## L12 ScPt$_3$
PET-MAD-S 1.6 (machine-learned potential) results
atomic volume: 15.8 Å3/atom
observed: volume = 15.50 Å³/atom (diffraction)

## ordered Mg$_{0.5}$Cd$_{0.5}$S (space group P$\bar{4}$m2)
DFT (PBEsol) results
atomic volume: 23.6 Å3/atom

## TlCl (space group Fm$\bar{3}$m)
PBE+SOC results
electron band mass: 0.35 m0
observed: TlCl (Pm-3m): electron mass = 0.56 m_e (polaron mass, low temperature, cyclotron resonance)

## rocksalt ScAs (space group Fm$\bar{3}$m)
PET-MAD-S 1.6 (machine-learned potential) results
remark: without LO-TO splitting
maximum zone-center phonon frequency (no LO-TO splitting): 223 cm^-1

## ordered Zr$_{0.75}$Hf$_{0.25}$N (space group Cmmm)
PET-OMat-S (machine-learned potential) results
remark: without LO-TO splitting
maximum zone-center phonon frequency (no LO-TO splitting): 490 cm^-1

## Ge3Si (space group P3m1), -1.5% biaxial strain in the (0001) plane
DFT (PBEsol) results
Θ$_D$ (elastic): 400.9 K

## B2 AlIr
PET-OMAD-S (machine-learned potential) results
arithmetic mean of the Voigt and Reuss shear moduli: 113.7 GPa
VRH Young's modulus: 292.3 GPa
elastic stiffness c11: 349.7 GPa
elastic stiffness c12: 165.8 GPa
elastic stiffness c44: 131.0 GPa
ν (Hill average): 0.285

## Sc$_2$YN$_3$ (space group I4/mmm)
PET-OMAD-S (machine-learned potential) results
atomic volume: 12.3 Å3/atom